First-principles data

CuVBr$_{2}$F (P2/m)
functional: LDA
D(E) averaged from about 0.2 eV below to about 0.2 eV above E$_{F}$: 0.545 states/eV per atom
spin polarization near the Fermi level: 99.40 %
maximum site-projected spin moment: 2.942 μ_B

cubic BaZrO3 (Pm-3m), +1% uniaxial strain along [111]
functional: PET-OMat-S (machine-learned potential)
average volume per atom: 15.3 Å³/atom
observed: unstrained BaZrO3 (Pm-3m): volume 14.73 Å³/atom (diffraction)

L12-ordered PtFe$_{3}$
functional: PBEsol
D(E) averaged from about 0.2 eV below to about 0.2 eV above E$_{F}$: 1.035 states/eV per atom
spin polarization near the Fermi level: -56.35 %
maximum site-projected spin moment: 2.676 μ_B
observed: ordered moment 2.7 μB (ordered fcc, for Fe)

SnSi2O6 (C2), +3.6% shear strain between [001] and [010]
functional: rigid-ion Morse (force field)
elastic strain energy: 0.880 meV atom⁻¹
shear stress: 0.553 GPa